Calculated properties

Task: estimate the PBE result for gadolinium oxyselenide (Gd2O2Se) (#164) (-3.6% uniaxial strain along [0001]).
Answer: average electron effective mass 1.66 m0

Task: estimate the r²SCAN result for ordered MgSe0.5Te0.5 (#31).
Answer: V/N 29.7 Å³ per atom

Task: estimate the HSE06@PBE result for indium arsenate (InAsO4) (#152).
Answer: calculated smallest direct gap 4.304 eV

Task: estimate the GFN1-xTB (tight binding) result for hexagonal boron nitride.
Answer: V/N 9.2 Å³ per atom
Experiment gives it a volume of 9.04 Å³/atom (diffraction).

Task: estimate the PBE+D3(BJ) result for GaBNSb (P-6m2) (remark: without LO-TO splitting).
Answer: maximum zone-center phonon frequency (no LO-TO splitting) 903 cm^-1

Q: What does LDA give for potassium antimonide (K3Sb) (#194) (+2% biaxial strain in the (0001) plane)?
A: The V/N is 40.9 Å³ per atom.
As measured, unstrained K3Sb (P63/mmc) has a volume of 42.02 Å³/atom (diffraction).

Q: What does optB88-vdW give for rutile ZnF2 (P42/mnm) (+0.8% uniaxial strain along [100]) (remark: doubtful)?
A: The hole eff. mass (directional harmonic avg.) is 3.025 m0.

Q: What does revPBE give for MoSnCaO6 (#149)?
A: The calculated smallest direct gap is 2.268 eV.

Q: What does LDA give for CuAgO4 (#74) (+2% uniaxial strain along [010], other dimensions held)?
A: The calculated band-gap energy is 0.00 eV.

Q: What does PET-OMAD-S+D3(BJ) (machine-learned potential) give for moschelite (HgI) (I4/mmm) (remark: without LO-TO splitting)?
A: The maximum zone-center phonon frequency (no LO-TO splitting) is 184 cm^-1.
Experimentally, it has a highest zone-centre phonon of 194 cm⁻¹ (Raman and infrared spectroscopy).

Task: estimate the PBEsol result for ZrWO5 (Pmn21).
Answer: average electron effective mass 0.68 m0

Task: estimate the PBE result for ordered Hf0.5Ti0.5O2 (#18) (remark: doubtful).
Answer: average electron effective mass 3.92 m0

Q: What does LDA give for bismuth (Bi) (#141)?
A: The lowest q = 0 optical phonon frequency ν_opt (minus sign if imaginary) is 41.08 cm^-1.

Task: estimate the PET-OMAD-S (machine-learned potential) result for VTaN2 (#187).
Answer: V/N 9.6 Å³ per atom

Q: What does GFN1-xTB (tight binding) give for Mo4SSe7 (Pm) (remark: doubtful: it relaxed to a cell whose proportions differ from the given one's by over 8%)?
A: The V/N is 20.0 Å³ per atom.

Q: What does rSCAN give for Co2Rh (#12)?
A: The DOS within ~0.2 eV of E_F is 0.926 states/eV per atom, the spin polarization near E_F is -61.49 % and the largest on-site spin moment is 1.994 Bohr magnetons.

Task: estimate the PBE result for NdMn9Si2 (I41/amd).
Answer: cell length a 9.889 angstrom and unit-cell parameter c 6.324 angstrom

Task: estimate the PBE result for ordered In0.5Sc0.25Al0.25N (#160) (remark: doubtful: it includes the strain energy of another functional's geometry).
Answer: formation energy from the elements -0.55 eV per atom

Task: estimate the PBE result for ordered PbZr0.5Ti0.5O3 (#99).
Answer: static relative permittivity 153.4
Measurements on PbZr0.5Ti0.5O3 (tetragonal perovskite, mainly c-axis oriented, slight rhombohedral content, P4mm) find a static permittivity of 250 (film, along c, 300 K, LCR meter).

Task: estimate the PBE result for cuprous oxide (Cu2O) (#224) (+3% shear strain between [001] and [110]) (remark: without LO-TO splitting).
Answer: maximum zone-center phonon frequency (no LO-TO splitting) 612 cm^-1
Experiment gives unstrained Cu2O (cuprite, Pn-3m) a highest zone-centre phonon of 605 cm⁻¹ (single crystal, infrared reflectance with Kramers-Kronig transformation).

Q: What does rev-vdW-DF2 give for WO2Cl2 (Pmc21)?
A: The V/N is 23.7 Å³ per atom.

Q: What does PET-OMAD-S (machine-learned potential) give for CdPb4Se3Te2 (#8)?
A: The lowest q = 0 optical phonon frequency ν_opt (minus sign if imaginary) is 34.40 cm^-1.

Task: estimate the PBEsol result for NiPtSi2 (#4) (+1% biaxial strain in the (001) plane).
Answer: DOS within ~0.4 eV of E_F 0.286 states/eV per atom and mean biaxial stress (tension positive) 2.088 GPa

Task: estimate the PBEsol result for MgHgSeTe (R3m).
Answer: cell length a 4.436 angstrom, unit-cell parameter c 43.38 angstrom, theoretical density 5.815 g/cm³ and average distance from each atom to its closest neighbor 2.691 angstrom